Calculated properties

Cu₂Ni₂PtCo in P3m1, 2 + 2 superlattice
functional: PBEsol
net moment: 0.47 μB/atom

bismuth(III) telluride, ultrathin sheet, two layers, turned 180°, Te over Bi
functional: r2SCAN+D3(BJ)
calculated smallest direct gap: 0.875 eV

CoIrRu in P3m1
functional: r2SCAN
density of states within about 0.4 eV of the Fermi level: 1.047 states/eV per atom
spin polarisation near the Fermi level: -20.13 %
largest spin moment on one atom: 1.798 μB

ordered Cs₀.₅K₀.₅SnP in P3m1, 2 + 2 superlattice
functional: LAK
hole mass (harmonic mean over directions): 0.450 m_e

Sn₂Cu₂AuAg in I4mm, 1 + 1 superlattice
functional: PBEsol
volume: 17.8 Å³/atom

molybdenum disulphide, ultrathin sheet
functional: LDA
electron affinity: 4.22 eV

Nb2Re in Fmmm
functional: MACE-MPA-0 (machine-learned potential)
bulk modulus: 266 GPa

SnPbSSe in Pmm2
functional: PBE
density: 6.420 g/cm³
mean distance to the nearest neighbour: 2.891 Å
lattice constant a: 4.250 Å
lattice constant b: 6.034 Å
lattice constant c: 4.407 Å
mean distance from Se to its 6 nearest neighbours: 3.049 Å

ordered InSe₀.₅S₀.₅, ultrathin sheet, two layers, turned 180°, Se over a hollow
functional: PBE+D3(BJ)
remark: doubtful
ionization energy: 6.00 eV

ordered Ga₀.₇₅Al₀.₂₅As in Amm2
functional: PBEsol
energy of formation: -0.34 eV/atom

ordered Hf₀.₅Ti₀.₅SiO₄ in Cmmm, 1 + 1 superlattice
functional: PBE
density: 5.708 g/cm³
mean distance to the nearest neighbour: 1.858 Å
lattice constant a: 6.351 Å
lattice constant b: 6.494 Å
lattice constant c: 5.792 Å
mean distance from Ti to its 6 nearest neighbours: 1.975 Å

1T-titanium diselenide in P3̄m1
functional: revPBE
density of states within about 0.4 eV of the Fermi level: 0.322 states/eV per atom

molybdenum ditelluride, ultrathin sheet, two layers, parallel, Te over Te
functional: LDA
ionization energy: 5.08 eV

AlBN₂ in P3m1
functional: r2SCAN
calculated band gap: 4.84 eV

palladium bromide in R3̄m
functional: rev-vdW-DF2
volume: 23.9 Å³/atom
measured: PdBr2 (C2/c): volume = 27.39 Å³/atom (diffraction)

CoRhMn₂ in Fm3̄m
functional: PBEsol
volume: 12.3 Å³/atom